How well do first-principles methods describe Cr2SiO4 (Fddd)?

### Bulk modulus
| source | value | notes |
|---|---|---|
| HSE | 104 GPa | calculated |
| r²SCAN | 118 GPa | calculated |
| r2SCAN+rVV10 | 128 GPa | calculated |
| r2SCAN+U | 117 GPa | calculated |
| r2SCAN+U+rVV10 | 127 GPa | calculated |
| measured | 95 GPa | - |
| measured | 93.7 GPa | single crystal, high-pressure single-crystal X-ray diffraction to 9.22 GPa |
| measured | 94.7 GPa | thenardite structure, high-pressure structure refinement |

### Volume
| source | value | notes |
|---|---|---|
| HSEsol | 10.74 Å³/atom | calculated |
| SevenNet-l3i5 (machine-learned potential) | 11.58 Å³/atom | calculated |
| PBEsol, at 300 K with vibrations, on the crystal relaxed again in that | 10.68 Å³/atom | calculated |
| HSE | 11.14 Å³/atom | calculated |
| vdW-DF-cx | 10.7 Å³/atom | calculated |
| rev-vdW-DF2 | 10.86 Å³/atom | calculated |
| GGA-PBE | 11.3 Å³/atom | calculated |
| PBE0 | 11.12 Å³/atom | calculated |
| LAK | 11.23 Å³/atom | calculated |
| r2SCAN+U | 10.99 Å³/atom | calculated |
| BLYP | 11.89 Å³/atom | calculated |
| r²SCAN | 10.89 Å³/atom | calculated |
| optB86b-vdW | 10.81 Å³/atom | calculated |
| revPBE | 11.77 Å³/atom | calculated |
| measured | 10.89 Å³/atom | diffraction |
| measured | 10.89 Å³/atom | diffraction |